Computed values

| Formula | Symmetry | Case | measured | Theory | Calculated energy gap [eV] |
|---|---|---|---|---|---|
| InGa3AlP5 | R3m | on the lattice of InGa3AlAs5 | - | PBEsol | 0.51 |
| Ag₅Sn₂ | P4/mmm | - | - | WC | 0.00 |
| AgGaGeSe₄ | I4̄ | under uniaxial strain of +2.4% in the [100] direction | unstrained Ag0.5Ga0.5Ge0.5Se2 (alloy, I-42d): band gap = 1.86 eV | HSE06 | 2.12 |
| Cs2NaScH6 | Fm-3m | - | - | r2SCAN | 3.33 |
| tribarium diantimonide | P3̄m1 | - | - | v2-sregTM | 0.35 |
| chalcopyrite-type zinc germanium phosphide | - | - | band gap = 2.2 eV (chalcopyrite, 0 K, direct) | HSE06 | 1.87 |
| ordered In₀.₂₅Al₀.₂₅Ga₀.₅P₀.₇₅As₀.₂₅ | Pm | - | - | DD-r2SCANH | 2.08 |
| Na₂SrGeBr₆ | R3 | with the lattice vectors of Na₂SrSnBr₆ | - | TPSSh | 4.37 |
| CsInMo₂O₈ | P3̄m1 | - | - | TASK | 5.32 |
| zinc-blende CdS | F-43m | +0.75% uniaxial strain along [111] | unstrained CdS (zincblende, F-43m): band gap = 2.4 eV (300 K, direct) | rSCAN | 1.33 |
| CsRb₂Ir₃S₆ | Cm | - | - | HSE06 | 2.33 |
| Ta₈Zr₃Nb | C2/m | - | - | HSE06 | 0.00 |